[r2SCAN] rubidium potassium palladium oxide RbKPdO₂ (space group #44): highest zone-centre vibrational wavenumber excluding the longitudinal-optical (LO) shift = 512 cm^-1, strongest IR peak wavenumber = 446 cm^-1, IR intensity ratio I_max/ΣI = 66 %, IR intensity of the strongest mode = 1301 km/mol per formula unit, total IR intensity per unit volume = 23.19 km/mol per Å³
[r2SCAN] SrSn2As2 (space group R-3m): highest zone-centre vibrational wavenumber excluding the longitudinal-optical (LO) shift = 194 cm^-1, wavenumber of the softest optical phonon = 60 cm^-1, frequency ω for in-phase motion of strontium and its periodic copies = 103 cm^-1
[r2SCAN] fergusonite YNbO₄ (space group #15): highest zone-centre vibrational wavenumber excluding the longitudinal-optical (LO) shift = 811 cm^-1, frequency of the most intense Raman mode in the 700–1400 cm⁻¹ range = 811 cm^-1, Raman efficiency of the most intense line between 700 and 1400 cm⁻¹ = 358.8 10⁻⁹ per cm and steradian, Raman efficiency summed over all non-longitudinal modes between 700 and 1400 cm⁻¹ = 379.0 10⁻⁹ per cm and steradian, integrated intensity of the strongest Raman peak between 700 and 1400 cm⁻¹ relative to the whole spectrum = 28 % [measured: highest zone-centre phonon 832 cm⁻¹ (M fergusonite (monoclinic), Raman-active modes only, Raman spectroscopy)]
[r2SCAN] Cs₄(N₃)₃Br (space group #204): highest zone-centre vibrational wavenumber excluding the longitudinal-optical (LO) shift = 2092 cm^-1, frequency of the most intense Raman mode in the 120–400 cm⁻¹ range = 125 cm^-1, Raman efficiency of the most intense line between 120 and 400 cm⁻¹ = 969.0 10⁻⁹ per cm and steradian, Raman efficiency summed over all non-longitudinal modes between 120 and 400 cm⁻¹ = 1025.7 10⁻⁹ per cm and steradian, integrated intensity of the strongest Raman peak between 120 and 400 cm⁻¹ relative to the whole spectrum = 89 %
[r2SCAN] cesium fluoride CsF₅ (space group #139): highest zone-centre vibrational wavenumber excluding the longitudinal-optical (LO) shift = 677 cm^-1
[r2SCAN] zirconium boride ZrB₆ (space group #221): highest zone-centre vibrational wavenumber excluding the longitudinal-optical (LO) shift = 1385 cm^-1, wavenumber of the softest optical phonon = -117 cm^-1
[r2SCAN+rVV10] K2AgCoF6 (space group R-3): highest zone-centre vibrational wavenumber excluding the longitudinal-optical (LO) shift = 558 cm^-1, Raman shift of the most intense peak = 530 cm^-1, absolute Raman efficiency of the dominant line at wavenumbers greater than 50 cm⁻¹ = 6720.9 10⁻⁹ per cm and steradian, total Raman dS/dΩ (non-LO modes with ω > 50 cm⁻¹) = 10502.0 10⁻⁹ per cm and steradian, area of the strongest Raman peak normalized to the total area above 50 cm⁻¹ (LO phonons omitted) = 64 %
[r2SCAN] ThCoAsH2 (space group P63/mmc): highest zone-centre vibrational wavenumber excluding the longitudinal-optical (LO) shift = 1633 cm^-1, wavenumber of the softest optical phonon = 72 cm^-1, frequency ω for in-phase motion of hydrogen and its periodic copies = 1167 cm^-1
[r2SCAN] Hf3CuH4 (space group P4/mmm): highest zone-centre vibrational wavenumber excluding the longitudinal-optical (LO) shift = 1353 cm^-1, wavenumber of the softest optical phonon = 81 cm^-1, frequency ω for in-phase motion of hydrogen and its periodic copies = 1203 cm^-1
[r2SCAN] sodium tantalum tungsten oxide NaTaWO₆ (space group #146): highest zone-centre vibrational wavenumber excluding the longitudinal-optical (LO) shift = 1014 cm^-1, frequency of the most intense Raman mode in the 120–400 cm⁻¹ range = 172 cm^-1, Raman efficiency of the most intense line between 120 and 400 cm⁻¹ = 3153.5 10⁻⁹ per cm and steradian, Raman efficiency summed over all non-longitudinal modes between 120 and 400 cm⁻¹ = 10038.6 10⁻⁹ per cm and steradian, integrated intensity of the strongest Raman peak between 120 and 400 cm⁻¹ relative to the whole spectrum = 19 %
[r2SCAN+rVV10] YAgMgCl6 (space group P312): highest zone-centre vibrational wavenumber excluding the longitudinal-optical (LO) shift = 292 cm^-1, frequency of the most intense Raman mode in the 120–400 cm⁻¹ range = 264 cm^-1, Raman efficiency of the most intense line between 120 and 400 cm⁻¹ = 73.7 10⁻⁹ per cm and steradian, Raman efficiency summed over all non-longitudinal modes between 120 and 400 cm⁻¹ = 172.4 10⁻⁹ per cm and steradian, integrated intensity of the strongest Raman peak between 120 and 400 cm⁻¹ relative to the whole spectrum = 35 %
[r2SCAN] SrCaSi4 (space group P-3m1): highest zone-centre vibrational wavenumber excluding the longitudinal-optical (LO) shift = 432 cm^-1, wavenumber of the softest optical phonon = 106 cm^-1, phonon ω_rms = 250 cm^-1
[r2SCAN+rVV10] SnCl₃F (space group #20): highest zone-centre vibrational wavenumber excluding the longitudinal-optical (LO) shift = 477 cm^-1, frequency of the most intense Raman mode in the 120–400 cm⁻¹ range = 359 cm^-1, Raman efficiency of the most intense line between 120 and 400 cm⁻¹ = 336.4 10⁻⁹ per cm and steradian, Raman efficiency summed over all non-longitudinal modes between 120 and 400 cm⁻¹ = 371.2 10⁻⁹ per cm and steradian, integrated intensity of the strongest Raman peak between 120 and 400 cm⁻¹ relative to the whole spectrum = 39 %
[r2SCAN+rVV10] cesium palladium chloride Cs₂PdCl₄ (space group #123): highest zone-centre vibrational wavenumber excluding the longitudinal-optical (LO) shift = 315 cm^-1, Raman shift of the most intense peak = 96 cm^-1, absolute Raman efficiency of the dominant line at wavenumbers greater than 50 cm⁻¹ = 126.3 10⁻⁹ per cm and steradian, total Raman dS/dΩ (non-LO modes with ω > 50 cm⁻¹) = 352.8 10⁻⁹ per cm and steradian, area of the strongest Raman peak normalized to the total area above 50 cm⁻¹ (LO phonons omitted) = 36 %
[r2SCAN+rVV10] AlBr₂F (space group #71): highest zone-centre vibrational wavenumber excluding the longitudinal-optical (LO) shift = 544 cm^-1, frequency of the most intense Raman mode in the 120–400 cm⁻¹ range = 192 cm^-1, Raman efficiency of the most intense line between 120 and 400 cm⁻¹ = 224.5 10⁻⁹ per cm and steradian, Raman efficiency summed over all non-longitudinal modes between 120 and 400 cm⁻¹ = 224.5 10⁻⁹ per cm and steradian, integrated intensity of the strongest Raman peak between 120 and 400 cm⁻¹ relative to the whole spectrum = 73 %
[r2SCAN+rVV10] potassium ruthenium phosphide KRu₂P₂ (space group #139): highest zone-centre vibrational wavenumber excluding the longitudinal-optical (LO) shift = 383 cm^-1, wavenumber of the softest optical phonon = 106 cm^-1, frequency ω for in-phase motion of potassium and its periodic copies = 114 cm^-1
[r2SCAN+rVV10] Rb2SnCl6 (space group Fm-3m): highest zone-centre vibrational wavenumber excluding the longitudinal-optical (LO) shift = 314 cm^-1, frequency of the most intense Raman mode in the 120–400 cm⁻¹ range = 314 cm^-1, Raman efficiency of the most intense line between 120 and 400 cm⁻¹ = 368.6 10⁻⁹ per cm and steradian, Raman efficiency summed over all non-longitudinal modes between 120 and 400 cm⁻¹ = 621.9 10⁻⁹ per cm and steradian, integrated intensity of the strongest Raman peak between 120 and 400 cm⁻¹ relative to the whole spectrum = 59 % [measured: highest zone-centre phonon 318 cm⁻¹ (at room temperature, by Raman spectroscopy, on small crystals)]
[r2SCAN] lead bismuth sulfide PbBi₂S₄ (space group #166): highest zone-centre vibrational wavenumber excluding the longitudinal-optical (LO) shift = 256 cm^-1
[r2SCAN] tin fluoride SnF₃ (space group #148): highest zone-centre vibrational wavenumber excluding the longitudinal-optical (LO) shift = 558 cm^-1, Raman efficiency of the most intense line between 120 and 400 cm⁻¹ = 44.1 10⁻⁹ per cm and steradian, Raman efficiency summed over all non-longitudinal modes between 120 and 400 cm⁻¹ = 92.4 10⁻⁹ per cm and steradian, integrated intensity of the strongest Raman peak between 120 and 400 cm⁻¹ relative to the whole spectrum = 6 %
[r2SCAN+rVV10] GeBrF (space group P212121): highest zone-centre vibrational wavenumber excluding the longitudinal-optical (LO) shift = 457 cm^-1
[r2SCAN] YNiPt3Cu (space group P-6m2): highest zone-centre vibrational wavenumber excluding the longitudinal-optical (LO) shift = 293 cm^-1, wavenumber of the softest optical phonon = -31 cm^-1
[r2SCAN+rVV10] TlSbCl₆ (space group #148): highest zone-centre vibrational wavenumber excluding the longitudinal-optical (LO) shift = 327 cm^-1, frequency of the most intense Raman mode in the 120–400 cm⁻¹ range = 324 cm^-1, Raman efficiency of the most intense line between 120 and 400 cm⁻¹ = 1685.1 10⁻⁹ per cm and steradian, Raman efficiency summed over all non-longitudinal modes between 120 and 400 cm⁻¹ = 2507.9 10⁻⁹ per cm and steradian, integrated intensity of the strongest Raman peak between 120 and 400 cm⁻¹ relative to the whole spectrum = 64 %
[r2SCAN+rVV10] lithium niobium tungsten oxide LiNbWO₆ (space group #146): highest zone-centre vibrational wavenumber excluding the longitudinal-optical (LO) shift = 978 cm^-1, frequency of the most intense Raman mode in the 120–400 cm⁻¹ range = 258 cm^-1, Raman efficiency of the most intense line between 120 and 400 cm⁻¹ = 1835.2 10⁻⁹ per cm and steradian, Raman efficiency summed over all non-longitudinal modes between 120 and 400 cm⁻¹ = 6652.8 10⁻⁹ per cm and steradian, integrated intensity of the strongest Raman peak between 120 and 400 cm⁻¹ relative to the whole spectrum = 18 %
[r2SCAN] calcium rhenium hydride Ca₂ReH₆ (space group #225): highest zone-centre vibrational wavenumber excluding the longitudinal-optical (LO) shift = 1882 cm^-1, wavenumber of the softest optical phonon = 161 cm^-1, frequency ω for in-phase motion of hydrogen and its periodic copies = 1128 cm^-1